| Crystal | Space group | Case | Functional | Result | experimental value |
|---|---|---|---|---|---|
| monoclinic NiWO4 | - | - | HLE17 | maximum spin magnetic moment on a single atom 1.608 μ_B | ordered moment 2.25 μB (single crystal, for Ni, single-crystal neutron diffraction) |
| Cs2UO2Cl4 | C2/m | - | PET-OMat-S+D3(BJ) (machine-learned potential) | cell volume per atom 29.3 Å3/atom | volume 29.24 Å³/atom (diffraction) |
| WSe2 | P-6m2 | -1.5% biaxial strain parallel to (0001) | HSE06+D3 | strain perpendicular to the (0001) plane 0.513 % | - |
| Pt2Cu3 | R-3m | same cell size and shape as Co2Cu3 | DFT (r2SCAN) | calculated bandgap energy 0.00 eV | - |